Computed values

| Formula | Symmetry | System | Functional | Remark | Result | observed |
|---|---|---|---|---|---|---|
| monoclinic Cd5HgSe5Te | Cm | substitutional In on the Cd site (site 5 of 5), 1 in 15 | r2SCAN | - | unit-cell edge length a 16.26 angstrom; b-axis lattice constant 4.416 angstrom; lattice parameter c 10.50 angstrom; mean dopant-site bond length (CN = 4) 2.658 angstrom; per-atom volume change ΔV/V0 1.017 % | - |
| rhombohedral Ag3SnSe3 | R-3 | substitutional Ge on the Sn site, 1 in 4 | r2SCAN | - | unit-cell edge length a 7.321 angstrom; lattice parameter c 21.37 angstrom; mean dopant-site bond length (CN = 6) 2.879 angstrom; per-atom volume change ΔV/V0 -0.754 % | - |
| rhombohedral MgHg2Zn2Te5 | R3m | - | r2SCAN | - | unit-cell edge length a 4.496 angstrom; lattice parameter c 55.36 angstrom | - |
| trigonal BaTiV2O8 | P-3m1 | - | r2SCAN | - | unit-cell edge length a 5.505 angstrom; lattice parameter c 7.117 angstrom | - |
| NiAs-type TiSe | P63/mmc | Hf substituting for Ti, 1 in 18 | r2SCAN | - | unit-cell edge length a 3.431 angstrom; lattice parameter c 6.782 angstrom; mean dopant-site bond length (CN = 6) 2.653 angstrom; per-atom volume change ΔV/V0 0.791 % | - |
| monoclinic Sc4Ni3In | C2/m | - | r2SCAN | doubtful: the k-mesh, or the interpolation on it, may be too coarse | unit-cell edge length a 7.974 angstrom; b-axis lattice constant 4.613 angstrom; lattice parameter c 7.964 angstrom | - |
| trigonal Co2AgCu | P3m1 | substitutional Mg on the Cu site (next to 3 Ag and 9 Cu), 11.1% Mg | PBEsol | - | unit-cell edge length a 2.606 angstrom; lattice parameter c 25.45 angstrom; mean dopant-site bond length (CN = 12) 2.650 angstrom; per-atom volume change ΔV/V0 1.187 % | - |
| SrPtGa2Si | Fmm2 | - | r2SCAN | - | unit-cell edge length a 6.104 angstrom; b-axis lattice constant 6.114 angstrom; lattice parameter c 10.60 angstrom; volumetric mass density 7.557 g/cm3; average nearest-neighbour interatomic distance 2.613 angstrom; mean Ga–neighbor distance (8 nearest neighbors) 2.831 angstrom | - |
| orthorhombic AtCl3 | Cmc21 | - | rVV10 | - | unit-cell edge length a 6.520 angstrom; b-axis lattice constant 9.494 angstrom; lattice parameter c 7.965 angstrom; volumetric mass density 4.261 g/cm3; average nearest-neighbour interatomic distance 2.587 angstrom; mean nearest-neighbour (NN) separation for chlorine 2.612 angstrom | - |
| tetragonal In7P5As2 | I-4m2 | substitutional Ge on the In site (site 2 of 4), 1 in 14 | r2SCAN | - | unit-cell edge length a 4.219 angstrom; lattice parameter c 41.47 angstrom; mean dopant-site bond length (CN = 4) 2.473 angstrom; per-atom volume change ΔV/V0 -0.563 % | - |
| orthorhombic CaMg2MnSe4 | Fmmm | substitutional As on the Se site (next to 1 Ca, 4 Mg and 1 Mn), 1 in 16 | r2SCAN | - | unit-cell edge length a 7.968 angstrom; b-axis lattice constant 7.973 angstrom; lattice parameter c 11.00 angstrom; mean dopant-site bond length (CN = 6) 2.745 angstrom; per-atom volume change ΔV/V0 -0.228 % | - |
| tetragonal Ta3Ru | P4/mmm | - | PBEsol | - | unit-cell edge length a 3.185 angstrom; lattice parameter c 6.496 angstrom | - |
| Hg3Se2Cl2 | I213 | Bi substituting for Se, 1 in 8 | PBEsol | - | unit-cell edge length a 9.192 angstrom; mean dopant-site bond length (CN = 3) 2.773 angstrom; per-atom volume change ΔV/V0 3.269 % | - |
| monoclinic Ti4PdS8 | C2/m | - | r2SCAN | - | unit-cell edge length a 11.80 angstrom; b-axis lattice constant 6.875 angstrom; lattice parameter c 8.291 angstrom | - |
| cubic Laves phase CaPd2 | - | - | r2SCAN | - | unit-cell edge length a 7.680 angstrom | a = 7.652 Å (powder X-ray diffraction) |
| LiInRh4O8 | F-43m | - | r2SCAN | - | unit-cell edge length a 8.648 angstrom | - |
| γ-molybdenum monocarbide | P-6m2 | substitutional Gd on the Mo site, 1 in 18 | PBEsol | - | unit-cell edge length a 2.918 angstrom; lattice parameter c 2.823 angstrom; mean dopant-site bond length (CN = 6) 2.340 angstrom; per-atom volume change ΔV/V0 2.477 % | - |
| tetragonal Fr2NiO2 | I4/mmm | substitutional F on the O site, 1 in 10 | r2SCAN | - | unit-cell edge length a 4.487 angstrom; lattice parameter c 13.85 angstrom; ⟨dNN⟩ at the dopant site 1.839 angstrom; per-atom volume change ΔV/V0 -0.216 % | - |
| monoclinic LaYTl2S4 | P2/m | substitutional Se on the S site (next to 2 La, 3 Tl and 1 Y), 1 in 16 | r2SCAN | - | unit-cell edge length a 7.208 angstrom; b-axis lattice constant 4.155 angstrom; lattice parameter c 7.856 angstrom; mean dopant-site bond length (CN = 6) 3.095 angstrom; per-atom volume change ΔV/V0 0.679 % | - |
| In3Ga5As7Sb | P1 | Si substituting for In (next to 4 As), 1 in 6 | r2SCAN | - | unit-cell edge length a 4.155 angstrom; b-axis lattice constant 9.232 angstrom; lattice parameter c 11.03 angstrom; mean dopant-site bond length (CN = 4) 2.417 angstrom; per-atom volume change ΔV/V0 -1.101 % | - |
| Rh3NiZn4 | P4/mmm | Au substituting for Ni, 1 in 4 | r2SCAN | - | unit-cell edge length a 2.986 angstrom; lattice parameter c 11.77 angstrom; mean dopant-site bond length (CN = 8) 2.617 angstrom; per-atom volume change ΔV/V0 1.872 % | - |
| CrCo2 | P21/m | - | PBEsol | - | unit-cell edge length a 2.450 angstrom; b-axis lattice constant 3.919 angstrom; lattice parameter c 6.499 angstrom; volumetric mass density 9.204 g/cm3; average nearest-neighbour interatomic distance 2.416 angstrom; mean Cr–neighbor distance (12 nearest neighbors) 2.436 angstrom | - |
| monoclinic LaScPt2Ge2 | C2/m | - | PBEsol | - | unit-cell edge length a 7.562 angstrom; b-axis lattice constant 4.353 angstrom; lattice parameter c 7.058 angstrom; volumetric mass density 10.28 g/cm3; average nearest-neighbour interatomic distance 2.696 angstrom; mean La–neighbor distance (14 nearest neighbors) 3.321 angstrom | - |
| tetragonal VPd8 | I4/mmm | substitutional Pt on the Pd site (next to 10 Pd and 2 V), 1 in 24 | r2SCAN | - | unit-cell edge length a 8.253 angstrom; lattice parameter c 3.863 angstrom; mean dopant-site bond length (CN = 12) 2.736 angstrom; per-atom volume change ΔV/V0 0.130 % | - |
| trigonal La2H2Cl3I | P3m1 | - | HSE06+D3 | - | unit-cell edge length a 4.076 angstrom; lattice parameter c 13.89 angstrom | - |
| Y2CoAg | P4/mmm | Al substituting for Co, 1 in 8 | PBEsol | - | unit-cell edge length a 3.389 angstrom; lattice parameter c 7.231 angstrom; mean dopant-site bond length (CN = 8) 2.992 angstrom; per-atom volume change ΔV/V0 1.453 % | - |
| tetragonal BeZn4Te5 | I-4 | - | HSE06 | - | unit-cell edge length a 9.541 angstrom; lattice parameter c 6.038 angstrom; volumetric mass density 5.489 g/cm3; average nearest-neighbour interatomic distance 2.552 angstrom; mean Zn–neighbor distance (4 nearest neighbors) 2.656 angstrom | - |
| half-Heusler ScRhTe | - | - | r2SCAN | - | unit-cell edge length a 6.276 angstrom | - |
| rhombohedral V4C3 | R-3m | - | r2SCAN | - | unit-cell edge length a 2.908 angstrom; lattice parameter c 27.86 angstrom; volumetric mass density 5.855 g/cm3; average nearest-neighbour interatomic distance 2.028 angstrom; closest atom–atom distance 1.990 angstrom | a = 2.917, c = 27.83 Å (ζ, single crystal, hexagonal cell, carbon-deficient) |
| monoclinic In3Ga2AlAs6 | P2 | substitutional Cd on the In site (site 2 of 2), 1 in 6 | r2SCAN | - | unit-cell edge length a 5.818 angstrom; b-axis lattice constant 5.953 angstrom; lattice parameter c 9.303 angstrom; mean dopant-site bond length (CN = 4) 2.614 angstrom; per-atom volume change ΔV/V0 -0.226 % | - |
| tetragonal RhIn5 | I4/mcm | - | r2SCAN | - | unit-cell edge length a 7.085 angstrom; lattice parameter c 10.77 angstrom | - |
| In5Ga2AsSb6 | Cm | Sn substituting for Sb (site 4 of 6), 8.33% Sn | r2SCAN | - | unit-cell edge length a 19.77 angstrom; b-axis lattice constant 4.450 angstrom; lattice parameter c 11.07 angstrom; mean dopant-site bond length (CN = 4) 2.753 angstrom; per-atom volume change ΔV/V0 -0.224 % | - |